Calculations on ordered Hf0.5Zr0.5Se2 in R-3m, no. 166 with PET-MAD-S 1.6 (machine-learned potential) yield a formation energy of -1.22 eV atom⁻¹.

With GGA-PBEsol, we obtain for ordered Ba0.5Sr0.5ZrO3 in Pmm2, no. 25 a d_max from Sr to its first coordination shell of 3.171 angstrom.

With GFN1-xTB (tight binding), we obtain for ordered Cd0.5Zn0.5Ga2O4 in F-43m, no. 216 (+3% [001] uniaxial strain, lateral dimensions fixed) a strain energy of 3.482 meV/atom and an axial stress under uniaxial loading (tensile positive) of 3.059 GPa.

Calculations on Ga2InN3 in P3m1, no. 156 (biaxially strained by +2% in the (0001) plane, cell otherwise fixed) with GGA-PBEsol yield a mean distance to the closest neighbouring atom of 1.990 angstrom, a shortest Ga–neighbor distance in the first coordination shell of 1.941 angstrom and a d_max from Ga to its first coordination shell of 2.029 angstrom.

With PW91, we obtain for Se6Si2Sn in C2, no. 5 a calculated minimum direct band gap of 0.889 eV.

When unstrained SnTe (Fm-3m) is measured, the shear modulus is 19.7 GPa (ultrasonic pulse echo), the Young's modulus is 51.2 GPa (ultrasonic pulse echo), the Poisson's ratio is 0.3 (ultrasonic pulse echo), the longitudinal speed of sound is 3.23 km/s (298 K) and the transverse speed of sound is 1750 m/s, or 1.75 km/s (ultrasonic pulse echo). When unstrained SnTe (cubic, Fm-3m) is measured, the Debye temperature is 132 K. Calculations on SnTe in R-3m, no. 166 (in the GeTe lattice) with GGA-PBEsol yield a G_Hill of 31.24 GPa, a Young's modulus (Voigt–Reuss–Hill average) of 84.29 GPa, an isotropic Poisson ratio (VRH) of 0.349, a polycrystalline P-wave velocity of 4.152 km s⁻¹, a transverse wave speed c_T in a polycrystalline solid of 2.000 km s⁻¹ and an elastic Debye temperature θ_D of 225.4 K.

Experimentally, O3PbTi (cubic perovskite, Pm-3m) at ambient pressure has a = 3.96 Å. Experimentally, O3PbTi (perovskite, P4mm) at ambient pressure has a density of 8.014 g/cm³ (from unit-cell volume). With r²SCAN, we obtain for cubic O3PbTi (P = 8 GPa) a unit-cell parameter a of 3.890 angstrom, a D_calc of 8.551 g/cm³, a mean distance to the closest neighbouring atom of 2.106 angstrom, a shortest O–neighbor distance in the first coordination shell of 1.945 angstrom, a d_max from O to its first coordination shell of 1.945 angstrom and a change in cell volume of -3.756 %.

In the lab, Te (P3221) shows a volume of 33.77 Å³/atom (diffraction). Calculations on Te in Pmma, no. 51 with revTPSS (remark: doubtful: it relaxed to a cell whose proportions differ from the given one's by over 8%) yield a V/N of 31.9 Å³ per atom.

With MACE-MPA-0 (machine-learned potential), we obtain for Cd2MoO7Si in Cm, no. 8 a G_Hill of 31.29 GPa, a Young's modulus (Voigt–Reuss–Hill average) of 83.80 GPa, an isotropic Poisson ratio (VRH) of 0.339, a polycrystalline P-wave velocity of 5.156 km s⁻¹, a transverse wave speed c_T in a polycrystalline solid of 2.543 km s⁻¹ and an elastic Debye temperature θ_D of 349.6 K.

With GGA-PBEsol, we obtain for CsScSeTe in Fmmm, no. 69 a V/N of 35.2 Å³ per atom.

Calculations on ordered Ge0.2Si0.8C in R3m, no. 160 (in the SnSi4C5 lattice) with GGA-PBE yield a calculated minimum direct band gap of 3.053 eV.

With r²SCAN, we obtain for IrPt7Si8 in Pm, no. 6 (-3% equibiaxial strain in (100)) a unit-cell parameter a of 5.732 angstrom, a lattice parameter b of 6.981 angstrom, a c lattice constant of 5.792 angstrom, a D_calc of 12.77 g/cm³, a mean distance to the closest neighbouring atom of 2.396 angstrom and a shortest Pt–neighbor distance in the first coordination shell of 2.397 angstrom.

With GGA-PBEsol, we obtain for AsIn3Sb2 in Imm2, no. 44 (+2.25% equibiaxial strain in (001)) a V/N of 33.0 Å³ per atom.

Calculations on InTe in I4/mcm, no. 140 (+1% equibiaxial strain in (001)) with SevenNet-l3i5 (machine-learned potential) (remark: without LO-TO splitting) yield a highest-frequency Γ mode without LO–TO splitting of 163 cm-1.

Calculations on Cd4Pt3 in C2/m, no. 12 with GGA-PBE yield an electronic DOS g(E_F) of 0.416 states/eV per atom.

In experiments on unstrained BN (hexagonal, P63/mmc), the band gap is 6.4 eV (approximate). Calculations on h-BN (+3% equibiaxial strain in (0001)) with GW (G0W0 from PBE) yield a calculated band gap of 4.75 eV.

Calculations on Al6GaP7 in R3m, no. 160 with GGA-PBEsol yield a calculated band gap of 1.38 eV.

With GGA-PBE, we obtain for Zr2WPtSi4 in Pm a mean distance between the Zr site and its first-shell neighbors of 2.903 angstrom.

With r²SCAN, we obtain for GeSi2O6 in C222 a formation energy of -2.57 eV atom⁻¹.

With r²SCAN, we obtain for ordered W0.5Mo0.5Te2 in Pm, no. 6 an average DOS within approximately ±0.4 eV of the Fermi level of 0.270 states/eV per atom.

With PBE+D3, we obtain for a sheet of GaTe an electron affinity (EA) of 3.44 eV.

With SCAN, we obtain for HfLa2Sc in Pmm2, no. 25 an average DOS within approximately ±0.2 eV of the Fermi level of 1.484 states/eV per atom and a mean magnitude of the group velocity on the Fermi surface of 2.038 10⁵ m/s.

Calculations on C3GePb4 in P-4m2, no. 115 (+1.5% equibiaxial strain in (001)) with revPBE+D3(BJ) (remark: doubtful) yield an average DOS within approximately ±0.2 eV of the Fermi level of 0.221 states/eV per atom and a strain energy of 2.810 meV/atom.

Calculations on ordered Mg0.5Zn0.5O in R-3m, no. 166 with MACE-MPA-0 (machine-learned potential) yield a bulk modulus of 161 GPa.